First-principles data

[DFT-PBEsol] HfTi2N3 (P-3m1), neutral vacant N site (next to 6 Ti), cell size N_atoms = 24: average DOS within approximately ±0.4 eV of the Fermi level = 0.407 states/eV per atom
[TPSS] TiVSi2 (Pmm2): average DOS within approximately ±0.4 eV of the Fermi level = 0.612 states/eV per atom
[DFT-PBEsol] rock-salt yttrium arsenide, As-site Sb, sublattice concentration 1/16: average DOS within approximately ±0.4 eV of the Fermi level = 0.126 states/eV per atom
[rev-vdW-DF2] TaV4Mo (F-43m) (remark: doubtful: the average over energy may be far from the value at the Fermi level itself, and can even change the other way): average DOS within approximately ±0.4 eV of the Fermi level = 0.698 states/eV per atom
[DFT-PBE] CrMoN2 (P63/mmc), Mo-site Ti, 25% Ti doping: average DOS within approximately ±0.4 eV of the Fermi level = 0.610 states/eV per atom
[DFT-PBEsol] Pb2FeTaO6 (P4/mmm) (remark: not the ground state): average DOS within approximately ±0.4 eV of the Fermi level = 0.263 states/eV per atom, spin polarization near the Fermi level = -42.24 %, maximum site-projected spin moment = 3.043 μB [experimental value: Pb2FeTaO6 (alloy, R3m): ordered moment 3.08 μB (for Fe, 10 K, neutron powder diffraction)]
[PBE+D3(BJ)] SnCuO2 (P4mm) (remark: doubtful): average DOS within approximately ±0.4 eV of the Fermi level = 0.397 states/eV per atom
[DFT (LDA)] SnGe2 (P3m1): average DOS within approximately ±0.4 eV of the Fermi level = 0.081 states/eV per atom
[DFT-PBEsol] Y3Au2 (P4/mbm), neutral H at an interstitial site, cell size N_atoms = 30: average DOS within approximately ±0.4 eV of the Fermi level = 1.023 states/eV per atom
[DFT (LDA)] Mo4S4SeTe3 (P3m1), neutral vacant Te site (site 1 of 3), cell size N_atoms = 36: average DOS within approximately ±0.4 eV of the Fermi level = 0.131 states/eV per atom
[DFT-PBE] AlCu (P-6m2), neutral vacant Cu site, cell size N_atoms = 36 (remark: doubtful): average DOS within approximately ±0.4 eV of the Fermi level = 0.232 states/eV per atom
[PBE+D3] bcc strontium: average DOS within approximately ±0.4 eV of the Fermi level = 1.334 states/eV per atom, (ρλ)_avg over directions = 31.04 10⁻¹⁶ Ω m²
[DFT-PBE] Ti3Ta3Al2C4 (P-3m1): average DOS within approximately ±0.4 eV of the Fermi level = 0.309 states/eV per atom
[DFT (LDA)] Hf2ZrTiS2Se6 (Cm): average DOS within approximately ±0.4 eV of the Fermi level = 0.195 states/eV per atom
[rev-vdW-DF2] NbWSe4 (P-6m2): average DOS within approximately ±0.4 eV of the Fermi level = 0.412 states/eV per atom
[DFT (LDA)] Zr3PtS4Te4 (Pm), S-site Br (site 1 of 4), sublattice concentration 1/8: average DOS within approximately ±0.4 eV of the Fermi level = 0.265 states/eV per atom